Task: estimate the PET-OMAD-S (machine-learned potential) result for Pb3Na (Pm-3m, #221).
Answer: bulk modulus B0 34 GPa

In experiments on ZrN (Fm-3m), the shear modulus is 160 GPa, the Young's modulus is 510 GPa (fcc), the C11 is 471 GPa (rock salt), the C12 is 88 GPa (295 K, neutron scattering), the C44 is 138 GPa (295 K, neutron scattering) and the Poisson's ratio is 0.25.
Q: What does PET-OMAD-S (machine-learned potential) give for rock-salt ZrN?
A: The Hill-averaged shear modulus GH is 134.1 GPa, the Hill-averaged Young's modulus is 339.1 GPa, the C11 is 530.4 GPa, the C12 is 94.76 GPa, the C44 is 95.86 GPa and the Voigt-Reuss-Hill Poisson ratio ν_VRH is 0.265.

Q: What does r2SCAN give for Hf2TiC3 (P-3m1)?
A: The bulk modulus B0 is 247 GPa.

Q: What does PBEsol give for CuAu-ordered Ga2PAs (P-4m2, #115)?
A: The hole effective mass mh* harmonically averaged over directions is 0.143 m0, the Hill-averaged shear modulus GH is 47.97 GPa, the Hill-averaged Young's modulus is 119.1 GPa, the C11 is 149.4 GPa and the C12 is 26.53 GPa.

Q: What does PBE give for wurtzite AlN ((0001)-plane biaxial strain: +2%)?
A: The hole effective mass mh* harmonically averaged over directions is 0.637 m0, the strain-induced change in total energy is 11.19 meV/atom and the average in-plane stress (σxx + σyy)/2 (tensile > 0) is 8.258 GPa.

Task: estimate the PET-OMAD-S+D3(BJ) (machine-learned potential) result for AlGaInP3 (P3m1, #156).
Answer: Hill-averaged shear modulus GH 36.52 GPa, Hill-averaged Young's modulus 94.92 GPa, C11 133.4 GPa, C12 53.62 GPa, C13 45.82 GPa and C33 153.3 GPa

Measurements on unstrained NbC (Fm-3m) find a volume of 11.16 Å³/atom (diffraction).
Task: estimate the MEAM (force field) result for rock-salt NbC (Fm-3m, #225) ((001)-plane biaxial strain: +1%).
Answer: cell volume per atom 12.0 A^3/atom

Q: What does r2SCAN give for HfSiC2 (R3m) (-2% uniaxial strain along [0001])?
A: The cell volume per atom is 13.0 A^3/atom.

Q: What does PBEsol give for GaInN2 (P3m1, #156) ((0001)-plane biaxial strain: +1.2%)?
A: The conduction-band effective mass is 0.05 m0.

Task: estimate the HSE06@PBE result for AgHF2 (R-3m).
Answer: calculated band gap 3.53 eV

Q: What does LDA give for Ga2AgTi (P4/mmm, #123)?
A: The ΔEf is -0.35 eV/atom.

In the lab, BAs (cubic, F-43m) at ambient pressure shows a bulk modulus of 148 GPa.
Task: estimate the PBEsol result for cubic BAs (F-43m, #216) (at 12 gigapascals).
Answer: bulk modulus B0 187 GPa

Q: What does r2SCAN give for D022 Al3Ta (I4/mmm, #139)?
A: The electronic DOS in a window of about ±0.4 eV centered on the Fermi energy is 0.154 states/eV per atom.

Task: estimate the PBEsol result for BiPdMg (F-43m, #216) (remark: without LO-TO splitting).
Answer: top zone-centre optical mode 203 cm-1

Task: estimate the AM05 result for AlB2N2P (I-4m2, #119).
Answer: cell volume per atom 9.3 A^3/atom

Task: estimate the LDA result for rock-salt YS (Fm-3m, #225).
Answer: electronic DOS in a window of about ±0.2 eV centered on the Fermi energy 0.427 states/eV per atom, mean Fermi velocity ⟨vF⟩ 9.226 10⁵ m/s, direction-averaged Drude plasma frequency 7.085 eV and mean ρ0 × λ over crystal directions 9.516 10⁻¹⁶ Ω m²